Task: estimate the DFT-PBE result for Sr_i[0] in rosiaite-type SrSb2O6 (27-atom cell, from the pure elements) (remark: doubtful).
Answer: formation enthalpy -0.36 eV

Q: What does revPBE give for a two-dimensional (2D) nanosheet of TiMoSe4?
A: The work function is 5.48 eV.

Q: What does DFT (LDA) give for the (010) face of MgZnO2 in No. 26 (5.7 Å film) (remark: doubtful: it includes the strain energy of another functional's geometry)?
A: The surface energy γ is 1.09 J m-2.

Q: What does PBE+D3(BJ) give for Sn2SSe3 in No. 12?
A: The a-axis length is 24.75 Å, the lattice constant b is 3.800 Å, the c lattice constant is 6.573 Å, the mass density is 5.641 g/cm3, the average nearest-neighbor distance ⟨dNN⟩ is 2.680 Å and the lattice angle β of the conventional cell is 105.3 deg.

Task: estimate the DFT-PBE result for the (100) face of Cu2Sb in No. 129 (4.0 Å film).
Answer: surface energy γ 0.65 J m-2

Task: estimate the revTPSS result for a neutral Ti vacancy (site 3 of 3) in HfTi3Si4 in Pm (32-atom cell).
Answer: density of states N(E) averaged over approximately EF ± 0.4 eV 0.439 states/eV per atom

Task: estimate the DFT-PBEsol result for the (010) face of GeSi5 in No. 44 (11.6 Å film, hydrogen-capped).
Answer: electron affinity (EA) 3.71 eV

Q: What does GFN1-xTB (tight binding) give for Te_Se[0] (site 1 of 4) in Mo4S3Se4Te in No. 6 (24-atom cell)?
A: The calculated widest band gap in the vicinity of the Fermi level is 1.138 eV and the calculated gap between the highest occupied and lowest unoccupied levels is 1.138 eV.

Task: estimate the DFT-PBEsol result for a (111)-oriented film of GdPt3 (about 9 Å thick, with La for the outermost Gd).
Answer: magnetization M 0.89 μB/atom

Q: What does HSE06@PBE give for the (11-20) surface of ilmenite-type ZnGeO3 in R-3 (10.0 Å film) (remark: doubtful: the cells may differ in a second way, such as a distortion that only some of them made, so their differences needn't come from the stated change)?
A: The calculated E_gap is 3.59 eV.

Q: What does DFT-PBEsol give for Al_Sn in TiSn2S6 in No. 12 (1 in 6) (remark: doubtful: it includes the strain energy of another functional's geometry)?
A: The substitutional energy is -0.91 eV.

Task: estimate the DFT-HSE06 result for arsenopyrite-type RuSbS.
Answer: calculated minimum direct band gap 1.905 eV

Q: What does DFT-r2SCAN give for galena (PbS) in No. 225?
A: The compression modulus is 57 GPa.
In the lab, PbS (Fm-3m) shows a bulk modulus of 58.6 GPa (295 K, Voigt-Reuss-Hill average of measured elastic constants).

Task: estimate the mBJ result for Fe substituting for Ni (site 3 of 3) in Ni3TeO6 in R3 (1 in 12).
Answer: calculated widest band gap in the vicinity of the Fermi level 1.736 eV and calculated gap between the highest occupied and lowest unoccupied levels 0.000 eV
Measurements on undoped Ni3TeO6 (R3) find a band gap of 2.6 eV (single crystal, optical transmittance).

Q: What does PET-OMat-S (machine-learned potential) give for V_Zr[0] (site 5 of 6) in HfZr6C2N5 in No. 1 (28-atom cell, from the pure elements)?
A: The formation enthalpy is 4.25 eV.

Task: estimate the DFT (LDA) result for NiAs-type PdSb.
Answer: a-axis length 4.060 Å, c lattice constant 5.537 Å, mass density 9.589 g/cm3, average nearest-neighbor distance ⟨dNN⟩ 2.722 Å and minimum interatomic distance 2.722 Å
Measurements on PdSb (P63/mmc) find a = 4.076, c = 5.594 Å (hP4, X-ray diffraction) and a density of 9.37 g/cm³ (sudburyite).

Q: What does DFT-PBE give for S_N (site 3 of 6) in ScAlN2 in No. 156 (1 in 18)?
A: The net spin magnetisation per cell is 1 μ_B and the largest single-site spin moment (m_max) is 0.174 μ_B.

Q: What does DFT-PBEsol give for Al3InGa2P3As3 in No. 8?
A: The calculated E_gap is 1.26 eV.

Task: estimate the HSE06@PBE result for a two-dimensional (2D) nanosheet of WMo2S3Se3 in No. 8 (1 layer) (remark: doubtful).
Answer: E_vac − E_VBM 5.52 eV

Task: estimate the DFT (LDA) result for Fe2SeTe in No. 59 (remark: doubtful: it includes the strain energy of another functional's geometry).
Answer: ΔEf -0.10 eV/atom

Q: What does DFT-HSE06 give for Ga3PO7 in No. 160?
A: The calculated E_gap is 4.99 eV.

Task: estimate the DFT-PBEsol result for a (010)-oriented film of CoFe (about 10 Å thick ({110} on the underlying cubic axes), with W for the outermost Fe).
Answer: work function 4.92 eV

Task: estimate the DFT-PBE result for a sheet of TiCl3.
Answer: E_vac − E_VBM 5.20 eV

Task: estimate the DFT-PBE result for H_i[0] in NbSiC2 in No. 186 (32-atom cell) (remark: doubtful: the average over energy may be far from the value at the Fermi level itself, and can even change the other way).
Answer: density of states N(E) averaged over approximately EF ± 0.4 eV 0.390 states/eV per atom

Task: estimate the DFT-PBE result for CsRbSnCl6 in No. 216.
Answer: compression modulus 9 GPa

Q: What does DFT-PBE give for CrB-type NbB in Cmcm?
A: The density of states N(E) averaged over approximately EF ± 0.2 eV is 0.234 states/eV per atom and the average electron speed at the Fermi level is 6.009 10⁵ m/s.

Q: What does DFT-PBE give for Ir_Zn[0] in CaHfIrZn in No. 216 (32-atom cell)?
A: The density of states N(E) averaged over approximately EF ± 0.4 eV is 0.536 states/eV per atom.

Task: estimate the DFT-PBEsol result for Cu_Hf in HfZrO4 in No. 88 (1 in 4).
Answer: net spin magnetisation per cell 1 μ_B and largest single-site spin moment (m_max) 0.325 μ_B

Q: What does DFT-PBEsol give for the (001) face of Cs2O in No. 58 (6.3 Å film)?
A: The E_vac − E_VBM is 1.69 eV.

Q: What does HSE06@PBE give for the (11-20) face of Al2PAs in No. 160 (3.9 Å film)?
A: The electron affinity (EA) is 3.42 eV.

Q: What does DFT-r2SCAN give for Ta_Mo in spinel Na2MoO4 (1 in 8)?
A: The net spin magnetisation per cell is 1 μ_B and the largest single-site spin moment (m_max) is 0.202 μ_B.

Q: What does DFT-PBEsol give for a two-dimensional (2D) nanosheet of Pt2SSe3 in No. 10 (2 layers) (remark: doubtful)?
A: The density of states N(E) averaged over approximately EF ± 0.2 eV is 0.161 states/eV per atom.